DFT results

Q: What does evGW0@PBEsol give for InAlB$_2$P$_4$ (No. 25) (at a pressure of 5 GPa)?
A: The theoretical minimum vertical band gap is 1.038 eV.

Task: estimate the DD-r2SCANH result for Mg$_2$Al$_2$Se$_3$Te$_2$ (No. 164).
Answer: theoretical minimum vertical band gap 3.558 eV

Task: estimate the PBEsol0 result for LiTlZrF$_6$ (No. 149).
Answer: theoretical minimum vertical band gap 7.695 eV

Q: What does HSE06 give for Cu$_2$GeS$_2$Se (No. 44) (in the Cu$_2$SiS$_2$Se lattice)?
A: The theoretical minimum vertical band gap is 0.896 eV.

Q: What does LDA give for Ga$_4$Al$_3$P$_4$As$_3$ (No. 160)?
A: The theoretical minimum vertical band gap is 1.106 eV.

Q: What does B3LYP give for rhombohedral lanthanum aluminate ((10$\bar{1}$0) biaxial strain, ε = +1.6%)?
A: The theoretical minimum vertical band gap is 5.729 eV.
Experimentally, unstrained LaAlO3 (R-3c) has a band gap of 5.6 eV (single crystal, optical measurement).

Q: What does HSE06 give for Cd$_2$MgS$_2$Te (No. 156)?
A: The theoretical minimum vertical band gap is 1.006 eV.

Q: What does HSE12 give for CIN (No. 160) (at a pressure of 2 GPa)?
A: The theoretical minimum vertical band gap is 5.987 eV.

Q: What does r2SCAN give for Rb2AsCl5 (I4mm)?
A: The theoretical minimum vertical band gap is 3.686 eV.

Q: What does HSE06 give for InGa$_2$P$_2$As (No. 119) (at a pressure of 6 GPa)?
A: The theoretical minimum vertical band gap is 1.980 eV.

Task: estimate the DD-r2SCANH result for LiHfIrSn (F-43m).
Answer: theoretical minimum vertical band gap 2.838 eV

Q: What does DSH give for GaAl$_2$N$_3$ (No. 71) (at a pressure of 4 GPa)?
A: The theoretical minimum vertical band gap is 5.013 eV.
Experiment gives GaAl2N3 (alloy, P63mc) a band gap of 4.87 eV (film, optical transmittance and reflectance).

Q: What does TASK give for Sr$_2$LaSbO$_6$ (No. 12)?
A: The theoretical minimum vertical band gap is 5.347 eV.

Q: What does rVV10 give for 2H-gallium(II) sulfide (+1% uniaxial deformation along [11$\bar{2}$0])?
A: The theoretical minimum vertical band gap is 0.984 eV.
As measured, unstrained GaS (P63/mmc) has a smallest direct gap of 3.05 eV.

Task: estimate the LDA (VWN) result for CsRbLi2Se2 (P4mm) (on the lattice of CsRbLi2S2).
Answer: theoretical minimum vertical band gap 2.429 eV

Task: estimate the HSE06 result for Ge2Si (I-4m2).
Answer: theoretical minimum vertical band gap 1.061 eV